{"formula": "MgGeO3 ilmenite", "xc": "LDA", "E_form [eV/atom]": -2.55, "experiment": "MgGeO3 (phase not stated): formation enthalpy -1208.3 kJ/mol (298 K)"}
{"formula": "Ga2AsN", "sg": "Cm", "xc": "rev-vdW-DF2", "mixing energy relative to GaN and GaAs in the P63mc structure [meV atom⁻¹]": 179.8}
{"formula": "Heusler TaCo2Al", "case": "uniaxial [110] strain of -0.75%", "xc": "TPSS", "magnetization M [μB per atom]": 0.50, "experiment": "unstrained TaCo2Al (Fm-3m): saturation moment per atom 0.375 μB"}
{"formula": "ordered In0.6Ga0.4Bi", "sg": "R3m", "case": "in the unit cell of In3Ga2Sb5", "xc": "r2SCAN", "remark": "without LO-TO splitting", "highest-frequency Γ mode without LO–TO splitting [cm^-1]": 201}